Simulation summary

According to r2SCAN, Nb2Si3C5 (space group R3m) has a density of states within about 0.4 eV of the Fermi level of 0.339 states/eV per atom.

At the LDA level, the (11-20) surface of InGaAlAs3 (space group P3m1) (4.1 Å film) shows an electron affinity of 3.9 eV.

At the rigid-ion Morse (force field) level, the (001) surface plane of karrooite (MgO5Ti2) (15.0 Å thin film) shows a surface energy of 1.4 J/m².

At the HSE06@PBE level, r-BN shows a calculated band gap of 5.4 eV. In experiments on it, the optical gap is 5.95 eV (3-layer polytype, 8 K, micro-photoluminescence).

At the PBEsol level, the (11-20) surface plane of C2SiTi (space group P3m1) (9.7 Å thin film) shows a surface energy of 2.1 J/m².

At the PBE+D3(BJ) level, 1T-HfS2 shows a formation energy of -1.7 eV per atom.

At the optB88-vdW level, the (11-20) surface plane of F4KLu (space group R-3m) (5.8 Å thin film) shows a calculated smallest direct gap of 5.784 eV.

At the r2SCAN level, Au2In2SbSn (space group Amm2) shows a volume of 25 Å³ per atom.

At the HSE06@PBE level, the (010) surface plane of GeSi4Sn (space group Imm2) (film thickness: 8.0 Å, termination: H) shows an ionization energy of 4.8 eV.

According to revPBE+D3(BJ), a sheet of CdCl2 (space group R-3m) (3 layers) has an electron affinity of 4.1 eV.

According to HSE03, ordered Hf0.25Zr0.75O2 (space group Pmm2) has a calculated widest gap near the Fermi level of 5.527 eV and a calculated gap between filled and empty levels of 5.527 eV.

According to PET-OMat-S (machine-learned potential), neutral Al(In) in ordered In0.25Al0.75Sb (space group Amm2) (32-atom supercell, referenced to the pure elements) has a formation energy of -0.2 eV.

According to optB88-vdW, Ge(C) in CHf4N3 (space group Pm-3m) (1 in every 4 substituted) has a density of states within about 0.4 eV of the Fermi level of 0.295 states/eV per atom.

At the HSEsol level, Se substituting for As in K2Mg2SbAs (space group C2/c) (1 in 4) shows a calculated widest gap near the Fermi level of 1.623 eV and a calculated gap between filled and empty levels of 0.000 eV.

According to PET-MAD-S 1.6 (machine-learned potential), HfNTi (space group Cmmm) has a lowest optical phonon at the zone centre (negative if imaginary) of 26.60 cm⁻¹.

At the PBE level, the (100) surface plane of CoRuSi2V2 (space group Pmn2_1) (3.7 Å thin film) shows a calculated band gap of 0.0 eV.

At the r2SCAN level, a nanosheet of MnP2S6Sn shows an ionization energy of 5.5 eV.

According to PBE, neutral V(S) in pyrargyrite Ag3S3Sb (supercell size: 28 atoms) has a mean outward shift of the defect site's first shell of neighbours of -0.597 Å and a largest shift of a host atom of 0.906 Å.

At the PBEsol level, the (100) surface plane of BaO6Ta2 (space group Pbam) (9.1 Å thin film) shows an electron affinity of 3.1 eV.

According to PBE+D3(BJ), a nanosheet of Bi2SeTe2 (space group R-3m) (1L nanosheet) has an ionization energy of 5.3 eV.

According to vdW-DF-C09, a nanosheet of SSeTa (space group P6_3mc) (N = 3 layers) (remark: doubtful) has a work function of 5.8 eV.

According to PBE, Al3P2As (space group C222) has a calculated widest gap near the Fermi level of 1.350 eV and a calculated gap between filled and empty levels of 1.350 eV.

According to PBE, neutral V(In) in B1 InN (supercell size: 32 atoms) has a mean outward shift of the defect site's first shell of neighbours of 0.164 Å and a largest shift of a host atom of 0.164 Å.

According to PBEsol, neutral V(Si) in ordered Ge0.5Si0.5O2 (space group Cmmm) (24-atom supercell, referenced to the pure elements) has a formation energy of 14.2 eV.